First-principles data

| crystal | symmetry | case | experiment | theory | remark | result |
|---|---|---|---|---|---|---|
| tetragonal HfGeO4 | I41/amd, no. 141 | - | - | DFT-r2SCAN | - | density 7.52 g cm⁻³; ΔE vs. competing phases 24 meV/atom; cohesive energy of the solid 6.40 eV/atom |
| hexagonal AlTa3O6 | P6322, no. 182 | - | - | DFT-HSE06 | - | theoretical smallest direct gap 2.66 eV |
| trigonal Pb5BiTe6 | P-3m1, no. 164 | - | - | vdW-DF-cx | - | theoretical VBM–CBM gap 0.00 eV |
| orthorhombic MnAlB | Cmcm, no. 63 | - | - | DFT-r2SCAN | - | maximum local moment m_max 2.37 μ_B; magnetisation μ_0M 0.00 T; magnitude of the spin polarisation of the Fermi-level density of states 0.00 %; energy gain of the FM state over the most stable alternative spin configuration -97 meV per magnetic atom |
| orthorhombic GeSi7C8 | Pmm2, no. 25 | - | - | DFT-r2SCAN | - | E_f -0.21 eV/atom |
| rhombohedral MgHfO3 | R3c, no. 161 | - | - | DFT-r2SCAN | - | average volume per atom 11.4 Å³/atom |
| hexagonal TaS | P-6m2, no. 187 | - | - | r2SCAN, for the best-conducting or the mean polarisation | - | lowest plasmon excitation energy (polarization-averaged or polarized along the best-conducting direction) 2.09 eV |
| tetragonal YW4C4 | I4/m, no. 87 | (231)-oriented surface | - | DFT-r2SCAN | - | surface energy σ 2.32 J m-2 |
| orthorhombic YHf3N5 | Cmcm, no. 63 | - | - | DFT-r2SCAN | - | shear modulus 133 GPa; elastic modulus (E) 334 GPa |
| tetragonal MgZn2BeTe4 | I-4, no. 82 | - | - | G0W0 from r2SCAN (with r2SCAN's spin-orbit coupling added) | - | minimum vertical band gap from one-shot GW with spin-orbit coupling 2.97 eV; theoretical direct QP gap minus fundamental QP gap (G_0W_0, SOC included) 0.00 eV |
| tetragonal K6O | I4/mmm, no. 139 | (001)-oriented surface | - | DFT-r2SCAN | - | surface energy σ 0.12 J m-2 |
| BiMnGaO5 | Pbam | - | - | r2SCAN+U | - | shear modulus 81 GPa; elastic modulus (E) 210 GPa |
| VSi2O6 | C2/c | - | - | Meep, on r2SCAN+U with the gap of HSE06 | - | WGP extinction ratio at 193 nm 10.1 dB; transmission of the wire grid at 193 nm 49 % |
| orthorhombic MgInSbSe | Pmn21, no. 31 | - | - | r2SCAN+rVV10 | - | E_f -0.73 eV/atom |
| orthorhombic CuMgVO4(OH) | P212121, no. 19 | - | - | DFT-r2SCAN | - | bulk modulus B 87 GPa |
| Al2SiB2 | Pnma | - | - | DFT-r2SCAN | - | density 2.77 g cm⁻³; ΔE vs. competing phases 4 meV/atom; cohesive energy of the solid 4.88 eV/atom |
| cubic In2Ge2O6F | Fd-3m, no. 227 | - | - | r2SCAN+rVV10 | - | photon-energy span of the optically clear window above the lowest-lying plasmon mode 0.01 eV; spectral bandwidth of optical hyperbolicity 0.00 eV; CIELAB chroma 18; CIE 1976 lightness (L*) 34; red–green coordinate a* 0.00; CIELAB b* -18 |
| CaSi2 | I41/amd | - | - | DFT-r2SCAN | - | shear modulus 43.3 GPa; elastic modulus (E) 107 GPa |
| monoclinic InS | C2/m, no. 12 | - | InS (orthorhombic, Pnnm): smallest direct gap = 2.58 eV (single crystal, 10 K, optical absorption), band gap = 2.11 eV (single crystal, 10 K, optical absorption) | DFT-HSE06 | - | theoretical smallest direct gap 2.46 eV; bandgap calculated with spin–orbit coupling (SOC) 2.23 eV |
| TlAu2ScCl6 | C2/m | - | - | HSEsol | - | net magnetization 0.00 Bohr magnetons per atom |
| rhombohedral InSe | R3m, no. 160 | - | - | full matrix elements in PBEsol, on HSE06's bands | not converged | electron mobility calculated with full electron–phonon matrix elements 1600 cm²/Vs |
| cubic Sr2Ge | Fm-3m, no. 225 | temperature: 300 | - | DFT-r2SCAN | - | largest eigenvalue of κ_lat (r2SCAN, phonon BTE, T = 300 K) 3.62 W/(m K); average LTC at room temperature excluding isotope scattering, from r2SCAN Boltzmann transport calculations 3.65 W/(m K); r2SCAN BTE 4ph share of heat-carrying phonon scattering at room temperature 7.1 %; cutoff MFP giving half of the total lattice thermal conductivity at room temperature by the BTE with the r2SCAN meta-GGA 23.9 nm; phononic thermal conductivity κ_ph parallel to the crystallographic a axis at room temperature from the BTE at the r2SCAN level 3.62 W/(m K); κ_ph(300 K) parallel to b from the Peierls–Boltzmann equation at the r²SCAN level 3.62 W/(m K) |
| rhombohedral Cs7Tl6In5 | R3c, no. 161 | - | - | r2SCAN+rVV10 | - | E_f -0.22 eV/atom |
| orthorhombic Ti2MoGeC | Cmcm, no. 63 | - | - | DFT-PBEsol | - | E_f -0.69 eV/atom |